First-principles data

TlSn₂(PO₄)₃ [R3̄c, no. 167]
functional: r²SCAN
hydrostatic pressure coefficient of the energy gap: 111 meV/GPa
computed band gap volume deformation potential: -14.4 eV
computed slope of the minimum direct gap vs. ln(V/V0): -14.4 eV
modulus of hydrostatic compression: 130 GPa

Y₂MgZrO₆ [P2₁/c, no. 14]
functional: r²SCAN
hydrostatic pressure coefficient of the energy gap: -8.8 meV/GPa
computed band gap volume deformation potential: 1.34 eV
modulus of hydrostatic compression: 152 GPa

InGa4Sb5 [R3m]
functional: r²SCAN+rVV10
hydrostatic pressure coefficient of the energy gap: 110 meV/GPa
computed band gap volume deformation potential: -5.81 eV
computed slope of the minimum direct gap vs. ln(V/V0): -5.81 eV
modulus of hydrostatic compression: 52.6 GPa

Tl₂TiF₆ [P3̄m1, no. 164]
functional: r²SCAN
hydrostatic pressure coefficient of the energy gap: -169 meV/GPa
computed band gap volume deformation potential: 5.77 eV
computed slope of the minimum direct gap vs. ln(V/V0): 5.38 eV
modulus of hydrostatic compression: 34.1 GPa

sodium germanate [Cmc2₁, no. 36]
functional: r²SCAN
hydrostatic pressure coefficient of the energy gap: 57.4 meV/GPa
computed band gap volume deformation potential: -3.44 eV
modulus of hydrostatic compression: 60.0 GPa

YIrH₆ [R3̄m, no. 166]
functional: r²SCAN
hydrostatic pressure coefficient of the energy gap: -15.9 meV/GPa
computed band gap volume deformation potential: 1.36 eV
computed slope of the minimum direct gap vs. ln(V/V0): -0.67 eV
modulus of hydrostatic compression: 85.5 GPa

Ca₄FeO₅ [C2/m, no. 12]
functional: r²SCAN+U
hydrostatic pressure coefficient of the energy gap: -25.1 meV/GPa
computed band gap volume deformation potential: 3.06 eV
computed slope of the minimum direct gap vs. ln(V/V0): 3.06 eV
relative change in magnetic moment per unit volumetric strain, (dM/M)/(dV/V): 0.01
modulus of hydrostatic compression: 122 GPa

Sr2CeThAs4 [P2/m]
functional: r²SCAN+rVV10
hydrostatic pressure coefficient of the energy gap: 11.3 meV/GPa
computed band gap volume deformation potential: -0.72 eV
computed slope of the minimum direct gap vs. ln(V/V0): -1.12 eV
modulus of hydrostatic compression: 63.4 GPa

Ag₃SbO₄ [P4₁22, no. 91]
functional: r²SCAN
hydrostatic pressure coefficient of the energy gap: -18.5 meV/GPa
computed band gap volume deformation potential: 1.74 eV
computed slope of the minimum direct gap vs. ln(V/V0): 0.63 eV
modulus of hydrostatic compression: 93.7 GPa

Ag₂RuF₆ [P4₂/mnm, no. 136]
functional: r²SCAN
hydrostatic pressure coefficient of the energy gap: -24.7 meV/GPa
computed band gap volume deformation potential: 1.23 eV
computed slope of the minimum direct gap vs. ln(V/V0): 1.40 eV
relative change in magnetic moment per unit volumetric strain, (dM/M)/(dV/V): 0.02
modulus of hydrostatic compression: 49.9 GPa

CaRh2P2 [P3221]
functional: r²SCAN
hydrostatic pressure coefficient of the energy gap: 10.5 meV/GPa
computed band gap volume deformation potential: -1.37 eV
computed slope of the minimum direct gap vs. ln(V/V0): -0.62 eV
modulus of hydrostatic compression: 130 GPa

AgMnSnS₄ [Imma, no. 74]
functional: r²SCAN
hydrostatic pressure coefficient of the energy gap: -22.4 meV/GPa
computed band gap volume deformation potential: 1.54 eV
computed slope of the minimum direct gap vs. ln(V/V0): 1.49 eV
relative change in magnetic moment per unit volumetric strain, (dM/M)/(dV/V): 0.42
modulus of hydrostatic compression: 68.9 GPa

Ca₂ZnP₂ [P2₁/c, no. 14]
functional: r²SCAN
hydrostatic pressure coefficient of the energy gap: -27.5 meV/GPa
computed band gap volume deformation potential: 1.63 eV
computed slope of the minimum direct gap vs. ln(V/V0): 1.63 eV
modulus of hydrostatic compression: 59.3 GPa

La(SeO3)F [P21/c]
functional: r²SCAN
hydrostatic pressure coefficient of the energy gap: -10.7 meV/GPa
computed band gap volume deformation potential: 0.51 eV
computed slope of the minimum direct gap vs. ln(V/V0): -0.83 eV
modulus of hydrostatic compression: 47.8 GPa

Li2(BH4)(NH2) [R-3]
functional: r²SCAN
hydrostatic pressure coefficient of the energy gap: 10.3 meV/GPa
computed band gap volume deformation potential: -0.14 eV
computed slope of the minimum direct gap vs. ln(V/V0): -0.08 eV
modulus of hydrostatic compression: 14.1 GPa

YCuSe₂ [C2/m, no. 12]
functional: r²SCAN
hydrostatic pressure coefficient of the energy gap: -48.7 meV/GPa
computed band gap volume deformation potential: 2.68 eV
computed slope of the minimum direct gap vs. ln(V/V0): 2.62 eV
modulus of hydrostatic compression: 55.1 GPa

Sr(OH)2 [Pnma]
functional: r²SCAN
hydrostatic pressure coefficient of the energy gap: 97.3 meV/GPa
computed band gap volume deformation potential: -4.17 eV
computed slope of the minimum direct gap vs. ln(V/V0): -4.50 eV
modulus of hydrostatic compression: 42.8 GPa

magnesium selenide [Pmmn, no. 59]
functional: r²SCAN+rVV10
hydrostatic pressure coefficient of the energy gap: 93.9 meV/GPa
computed band gap volume deformation potential: -2.73 eV
computed slope of the minimum direct gap vs. ln(V/V0): -2.73 eV
modulus of hydrostatic compression: 29.0 GPa
experiment: MgSe (Fm-3m): bulk modulus = 62.8 GPa (powder, energy-dispersive X-ray diffraction under pressure)

BiGaSe₃ [Ama2, no. 40]
functional: r²SCAN+rVV10
hydrostatic pressure coefficient of the energy gap: 9.8 meV/GPa
computed band gap volume deformation potential: -0.22 eV
computed slope of the minimum direct gap vs. ln(V/V0): 2.42 eV
modulus of hydrostatic compression: 22.8 GPa

TiGeSe₆ [C2/m, no. 12]
functional: r²SCAN+rVV10
hydrostatic pressure coefficient of the energy gap: -30.7 meV/GPa
computed band gap volume deformation potential: 0.78 eV
computed slope of the minimum direct gap vs. ln(V/V0): 1.85 eV
modulus of hydrostatic compression: 25.4 GPa

C24H22Cl2N4O6 [P-1]
functional: r²SCAN+rVV10
hydrostatic pressure coefficient of the energy gap: -56.4 meV/GPa
computed band gap volume deformation potential: 0.91 eV
computed slope of the minimum direct gap vs. ln(V/V0): 0.87 eV
modulus of hydrostatic compression: 16.2 GPa

SrMnGe [P4/nmm, no. 129]
functional: r²SCAN+rVV10
hydrostatic pressure coefficient of the energy gap: -40.8 meV/GPa
computed band gap volume deformation potential: 1.98 eV
computed slope of the minimum direct gap vs. ln(V/V0): 1.89 eV
relative change in magnetic moment per unit volumetric strain, (dM/M)/(dV/V): 0.25
modulus of hydrostatic compression: 48.5 GPa

C₁₆H₁₄ClNO₃S [P1, no. 1]
functional: r²SCAN+rVV10
hydrostatic pressure coefficient of the energy gap: -118 meV/GPa
computed band gap volume deformation potential: 1.41 eV
computed slope of the minimum direct gap vs. ln(V/V0): 1.05 eV
modulus of hydrostatic compression: 12.0 GPa

YSi₃N₅ [P2₁2₁2₁, no. 19]
functional: r²SCAN
hydrostatic pressure coefficient of the energy gap: 18.4 meV/GPa
computed band gap volume deformation potential: -3.08 eV
computed slope of the minimum direct gap vs. ln(V/V0): -3.10 eV
modulus of hydrostatic compression: 168 GPa